Calculated properties

| Crystal | Symmetry | System | measured | Theory | Remark | Result |
|---|---|---|---|---|---|---|
| CuZn₂GaSe₄ | R3m, #160 | (0001) in-plane biaxial strain of +2%, no out-of-plane cell relaxation | - | LDA | - | density of electronic states g(E) within roughly 0.2 eV on either side of the Fermi level 0.216 states/eV per atom; strain energy 8.729 meV atom⁻¹; ⟨σ_∥⟩ (tension positive) 3.011 GPa |
| CuAlCr₄S₈ | F4̄3m, #216 | (001) in-plane biaxial strain of +1.5%, no out-of-plane cell relaxation | - | PBEsol | - | net magnetic moment μ 0.86 μB/atom |
| TaWMo2Si8 | Cmm2 | at 6 GPa | - | SevenNet-l3i5 (machine-learned potential) | - | V/N 13.5 Å^3/atom |
| Ta₂Nb₅C₇ | C2/m, #12 | C2/m configuration, 48% heteroatomic pairs | - | PBE | - | computed band-gap energy 0.00 eV |
| HfTiO4 | P-4m2 | at 5 GPa | HfTiO4 (orthorhombic, Pbcn): optical gap = 3.42 eV (nanostructure, nanocrystalline sputtered film, allowed indirect transition, optical transmission) | PBE0 | - | computed band-gap energy 4.62 eV |
| Cd₇S₃Se₂Te₂ | Imm2, #44 | (010) in-plane biaxial strain of -1% | - | Stillinger-Weber (force field) | - | strain energy 1.832 meV atom⁻¹; ⟨σ_∥⟩ (tension positive) -1.056 GPa |
| Li₂CaSiO₄ | I4̄2m, #121 | at a pressure of 7.5 GPa | Li2CaSiO4 (I-42m) at ambient pressure: volume = 10.33 Å³/atom (diffraction) | PET-MAD-S 1.6 (machine-learned potential) | - | V/N 9.5 Å^3/atom |
| Cd₂MgS₃ | P3m1, #156 | (0001) in-plane biaxial strain of +3.6%, no out-of-plane cell relaxation | - | GLLB-SC | - | electron band mass 0.21 mₑ |
| LaRu₂Ge₂ | I4/mmm, #139 | - | - | PBEsol+U | - | density of electronic states g(E) within roughly 0.2 eV on either side of the Fermi level 0.464 states/eV per atom |
| In2SbF | P-6m2 | - | - | r2SCAN+rVV10 | doubtful | density of electronic states g(E) within roughly 0.2 eV on either side of the Fermi level 0.417 states/eV per atom |
| ordered MoSe₁.₅Te₀.₅ | P3m1, #156 | (0001) in-plane biaxial strain of +1.2% | - | GLLB-SC | doubtful | electron band mass 0.69 mₑ |
| Mo₆NiS₈ | R3̄, #148 | - | - | SevenNet-l3i5 (machine-learned potential) | - | min. optical phonon freq. at Γ (imag. as negative) -110.6 1/cm |
| PbSi₃C₂Ge₂ | P3m1, #156 | - | - | PBEsol | - | density of electronic states g(E) within roughly 0.2 eV on either side of the Fermi level 0.219 states/eV per atom |
| Cs₃Cl₂Br | Immm, #71 | uniaxial strain ∥ [100]: -1.2% | - | vdW-DF-cx | - | electron band mass 0.39 mₑ |
| ordered Mg₀.₆Zn₀.₄S | Immm, #71 | uniaxial strain ∥ [010]: -2% | - | PBE | - | hole effective mass m_h* harmonically averaged over directions 0.698 mₑ; strain energy 2.806 meV atom⁻¹; tension-positive uniaxial stress -2.629 GPa |
| NbW₂MoS₈ | P3m1, #156 | (0001) in-plane biaxial strain of -0.5% | - | r2SCAN+D3(BJ) | - | density of electronic states g(E) within roughly 0.4 eV on either side of the Fermi level 0.195 states/eV per atom; strain energy 0.887 meV atom⁻¹; ⟨σ_∥⟩ (tension positive) -1.440 GPa |
| Ge3Si3N8 | C2 | - | - | PBEsol | - | V/N 10.4 Å^3/atom |
| LaSn₃ | Pm3̄m, #221 | cell parameters taken from LaPb₃ | - | PBE | doubtful | density of electronic states g(E) within roughly 0.2 eV on either side of the Fermi level 0.641 states/eV per atom; average band velocity magnitude at E_F 5.395 10⁵ m/s |
| PbSi2 | I4/mmm | - | - | PET-OMat-S (machine-learned potential) | - | V/N 21.2 Å^3/atom |
| ordered Cs₀.₅Rb₀.₅I | P3̄m1, #164 | - | - | B3PW91 | - | computed E_g^dir 5.290 eV |
| CsCuF₂ | R3̄m, #166 | - | - | PBEsol+U | doubtful | hole effective mass m_h* harmonically averaged over directions 3.443 mₑ |
| ordered In₀.₃₇₅Al₀.₆₂₅N | P3m1, #156 | +0.75% shear deformation between [11̄00] and [0001] | - | PBE0@PBE | - | computed band-gap energy 2.12 eV |
| AgCuAl | C2/m, #12 | (001) in-plane biaxial strain of -1.5% | - | EAM (force field) | doubtful: it relaxed to a cell whose proportions differ from the given one's by over 8% | strain energy 3.194 meV atom⁻¹; ⟨σ_∥⟩ (tension positive) -2.207 GPa |
| RbK₂Mn₂F₇ | I4/mmm, #139 | (001) in-plane biaxial strain of +0.5% | - | PBE | not the ground state; without LO-TO splitting | highest Γ-point phonon frequency 386 1/cm |